| Formula | Symmetry | Case | Method | V/N [Å³ per atom] | measured |
|---|---|---|---|---|---|
| Ga4PAsSb2 | I-42m | - | PET-OMat-S (machine-learned potential) | 26 | - |
| Na$_2$H$_{16}$SO$_{12}$ | P$\bar{1}$ | +2.25% biaxial strain in the (001) plane | PET-OMat-S+D3(BJ) (machine-learned potential) | 9 | unstrained Na2H16SO12 (P-1): volume = 8.45 Å³/atom (293 K, diffraction) |
| AlB$_4$P$_3$As$_2$ | R3m | - | DFT-PBEsol | 14 | - |
| BeAs$_2$ | C2/c | at 12 GPa | DFT-r2SCAN | 17 | - |
| Sr$_2$Pt$_6$Si | C2/m | +1.5% uniaxial strain along [100] | DFT-PBEsol | 18 | - |
| Al8PAs3Sb4 | C2 | -1.5% uniaxial strain along [010] | DFT-PBEsol | 25 | - |
| SrRhIrGe$_2$ | I$\bar{4}$m2 | +0.5% biaxial strain in the (110) plane | LAK | 20 | - |
| MgLa$_2$TaO$_6$ | R$\bar{3}$ | -1% biaxial strain in the (11-20) plane | DFT-r2SCAN | 13 | - |
| Pb2SnSiSb4 | I-4 | pressure: 1.5 GPa | optB88-vdW | 29 | - |
| C$_2$H$_6$N$_{10}$S$_2$ | P$\bar{1}$ | at 4.5 GPa | PBEsol+D3(BJ) | 9 | - |
| Y$_4$SnPTe$_2$ | Imma | - | HSE03 | 28 | - |
| Sr$_2$CrTaO$_6$ | Fm$\bar{3}$m | spins ferromagnetic | DFT-PBEsol | 12 | - |
| Ir$_3$Si | I4/mcm | +1.5% biaxial strain in the (001) plane | DFT-PBEsol | 14 | - |
| W$_3$Ta$_7$ | C2/m | - | PET-MAD-S 1.6 (machine-learned potential) | 17 | - |
| Ge$_4$SiC | P3m1 | - | DFT-PBEsol | 18 | - |
| Fe$_3$Pt$_2$Ni | C2/m | at 9 GPa | EAM (force field) | 11 | - |